Computed values

- Zr₃NbPd₂ (space group P4/mmm): r2SCAN meta-GGA density of states within about 0.2 eV of the Fermi energy 1.093 states/eV per atom, direction-averaged Drude plasma frequency 4.681 eV, in-plane Drude plasma frequency 4.862 eV, Drude plasma energy ħω_p along the c axis 4.296 eV, direction-averaged ρλ 8.980 10⁻¹⁶ Ω m², (ρλ)_ab 8.087 10⁻¹⁶ Ω m²
- CuZn₂Al₆ (space group P-62m): HISS density of states within about 0.2 eV of the Fermi energy 0.229 states/eV per atom
- ZrCuIn₅ (space group P4/mmm): r2SCAN meta-GGA density of states within about 0.2 eV of the Fermi energy 0.429 states/eV per atom
- CuInGe₂O₆ (space group R3): SCAN+rVV10 density of states within about 0.2 eV of the Fermi energy 0.646 states/eV per atom
- ZnSn₂ (space group C2/m): HSE06 hybrid DFT (remark: doubtful: the k-mesh, or the interpolation on it, may be too coarse) density of states within about 0.2 eV of the Fermi energy 0.364 states/eV per atom, avg. Fermi velocity v_F 13.88 10⁵ m/s
- CaPt₃Cu₂ (space group P6/mmm): LAK (remark: doubtful) density of states within about 0.2 eV of the Fermi energy 0.439 states/eV per atom
- SrAg₂Zn (space group R3m): DFT (PBEsol) density of states within about 0.2 eV of the Fermi energy 0.424 states/eV per atom, avg. Fermi velocity v_F 7.654 10⁵ m/s, Hill shear modulus 16.68 GPa, isotropic Young's modulus in the Voigt–Reuss–Hill (VRH) scheme 44.63 GPa, elastic stiffness c11 94.65 GPa, elastic stiffness c12 49.92 GPa
- TaTi4CN4 (space group P3m1): rSCAN density of states within about 0.2 eV of the Fermi energy 0.341 states/eV per atom, spin polarisation in the vicinity of the Fermi level 31.02 %, largest atomic spin magnetic moment 0.687 μ_B
- Sn2TaSe4Te2 (space group C2/m), -1% biaxial strain in the (001) plane: MS-B86bl density of states within about 0.2 eV of the Fermi energy 0.482 states/eV per atom
- Mo₃Al (space group Cmcm), on the lattice of Ta3Al: OFR2 (remark: doubtful: a control may not isolate what it is meant to, or may not be quite as described) density of states within about 0.2 eV of the Fermi energy 0.603 states/eV per atom
- Nb2Ru (space group P-3m1), at 8 GPa: HISS density of states within about 0.2 eV of the Fermi energy 0.284 states/eV per atom
- Lu₂Rh₂Sb (space group Immm): HSE06 hybrid DFT density of states within about 0.2 eV of the Fermi energy 0.271 states/eV per atom
- NaCl-type InP, -2.25% uniaxial strain along [111], other dimensions held: DFT-LDA density of states within about 0.2 eV of the Fermi energy 0.533 states/eV per atom, avg. Fermi velocity v_F 7.607 10⁵ m/s, strain-induced change in total energy 4.376 meV atom⁻¹, tension-positive uniaxial stress -3.232 GPa
- HgInAt₄ (space group I-4): AM05 density of states within about 0.2 eV of the Fermi energy 0.497 states/eV per atom
- CaMg₂Ag₄ (space group I4/mmm): HSE06 hybrid DFT (remark: doubtful) density of states within about 0.2 eV of the Fermi energy 0.290 states/eV per atom
- C54 TiGe₂, -2% biaxial strain in the (100) plane: MS-PBEl density of states within about 0.2 eV of the Fermi energy 0.325 states/eV per atom, strain-induced change in total energy 12.80 meV atom⁻¹, mean in-plane stress σ_∥ (positive = tensile) -6.688 GPa
- Hf₄CoP (space group I422): DFT (PBEsol) density of states within about 0.2 eV of the Fermi energy 0.888 states/eV per atom, Hill shear modulus 56.25 GPa, isotropic Young's modulus in the Voigt–Reuss–Hill (VRH) scheme 150.1 GPa, elastic stiffness c11 234.4 GPa, elastic stiffness c12 136.1 GPa, elastic stiffness c13 105.9 GPa
- WTiSi₂ (space group P2₁/m): r2SCAN meta-GGA density of states within about 0.2 eV of the Fermi energy 0.461 states/eV per atom
- Rh3In4 (space group R-3m): rev-vdW-DF2 density of states within about 0.2 eV of the Fermi energy 0.509 states/eV per atom
- Fe2Ni3Au (space group P4/mmm): DFT-LDA density of states within about 0.2 eV of the Fermi energy 0.830 states/eV per atom, spin polarisation in the vicinity of the Fermi level -58.25 %, largest atomic spin magnetic moment 2.557 μ_B
- SrBi2S6 (space group P-31m), -1% uniaxial strain along [1-100]: DFT (PBEsol) density of states within about 0.2 eV of the Fermi energy 0.447 states/eV per atom, strain-induced change in total energy 0.170 meV atom⁻¹, tension-positive uniaxial stress -0.181 GPa
- SrCaMgGa (space group F-43m): AM05 density of states within about 0.2 eV of the Fermi energy 0.605 states/eV per atom, avg. Fermi velocity v_F 5.217 10⁵ m/s
- ZrVB₄ (space group Immm): HISS density of states within about 0.2 eV of the Fermi energy 0.226 states/eV per atom
- Pt2AgGa (space group I4/mmm): MS2 density of states within about 0.2 eV of the Fermi energy 0.264 states/eV per atom, avg. Fermi velocity v_F 9.788 10⁵ m/s
- cubic Laves phase SrPd₂ (space group Fd-3m): DFT (PBEsol) density of states within about 0.2 eV of the Fermi energy 0.487 states/eV per atom, direction-averaged Drude plasma frequency 3.005 eV, direction-averaged ρλ 22.76 10⁻¹⁶ Ω m²
- ZrTiNSe (space group R3m): rMS-RPBEl density of states within about 0.2 eV of the Fermi energy 0.564 states/eV per atom, avg. Fermi velocity v_F 4.066 10⁵ m/s
- NbRh₃Al₂ (space group P4/mmm), on the lattice of NbRh3Ga2: LAK density of states within about 0.2 eV of the Fermi energy 0.300 states/eV per atom
- Hf2CAs (space group P63/mmc): DFT (PBEsol) density of states within about 0.2 eV of the Fermi energy 0.575 states/eV per atom, Hill shear modulus 96.52 GPa, isotropic Young's modulus in the Voigt–Reuss–Hill (VRH) scheme 245.8 GPa, elastic stiffness c11 256.8 GPa, elastic stiffness c12 117.7 GPa, elastic stiffness c13 146.3 GPa
- Sr₂CuIn₃ (space group Cm): DFT (PBEsol) density of states within about 0.2 eV of the Fermi energy 0.567 states/eV per atom, Hill shear modulus 23.18 GPa, isotropic Young's modulus in the Voigt–Reuss–Hill (VRH) scheme 59.20 GPa, direction-averaged Drude plasma frequency 3.408 eV, direction-averaged ρλ 19.86 10⁻¹⁶ Ω m², Hill-averaged Poisson ratio 0.277
- Ga₂AlPBi₂ (space group I-4m2): LAK density of states within about 0.2 eV of the Fermi energy 0.012 states/eV per atom
- Au₂Cu₂SnSb (space group R3m): r²SCAN+SOC density of states within about 0.2 eV of the Fermi energy 0.339 states/eV per atom
- PtSe₂ (space group Pnnm): r2SCAN meta-GGA density of states within about 0.2 eV of the Fermi energy 0.495 states/eV per atom, direction-averaged Drude plasma frequency 2.758 eV, direction-averaged ρλ 26.09 10⁻¹⁶ Ω m²; vs measured: PtSe2 (P-3m1): plasma energy = 1.09 eV (in the basal plane, 10 K, Drude-Lorentz fit to infrared conductivity)